Simulation summary

[PBE] low quartz (SiO2), +1.5% equibiaxial strain in (0001), other strain components zero (remark: doubtful): hole mass (harmonic mean over directions) = 3.652 m_e
[LAK] GePb3C3Sn in Pm, #6, +2% equibiaxial strain in (100), other strain components zero: density of states within about 0.2 eV of the Fermi level = 0.160 states/eV per atom
[r2SCAN] AgCa in Cmcm, #63: volume = 26.9 Å³ per atom; vs expt.: volume = 27.22 Å³/atom (diffraction)
[PET-OMat-S (machine-learned potential)] TiZrS4 in P-4m2, #115, 4 GPa: volume = 18.8 Å³ per atom
[PBEsol] Sc2O2S in P63/mmc, #194, uniaxial strain ∥ [1-100]: +1%: mean transverse strain = -0.309 %
[PBE] WGeSi in I4mm, #107, uniaxial strain ∥ [110]: -3.6%: density of states within about 0.2 eV of the Fermi level = 0.205 states/eV per atom, mean Fermi velocity = 4.752 10⁵ m/s, energy relative to the unstrained cell = 25.91 meV/atom, uniaxial stress, positive in tension = -16.11 GPa
[GLLB-SC] cubic perovskite SnCaO3 in Pm-3m, #221: calculated smallest direct gap = 4.320 eV
[LDA] VF2 in P42/mnm, #136 (remark: doubtful; without LO-TO splitting): highest zone-center phonon = 494 cm⁻¹
[MACE-MPA-0 (machine-learned potential)] columbite TiO2, uniaxial strain ∥ [001]: +0.8%: energy relative to the unstrained cell = 0.509 meV/atom, uniaxial stress, positive in tension = 1.930 GPa
[PBE] antiperovskite CdCNi3: volume = 11.5 Å³ per atom
[MACE-MPA-0 (machine-learned potential)] AlCuTe2 in P3m1, #156: volume = 28.2 Å³ per atom
[rev-vdW-DF2] m-ZrO2, -0.8% isotropic strain within the (010) plane (remark: doubtful): electron effective mass = 1.31 electron masses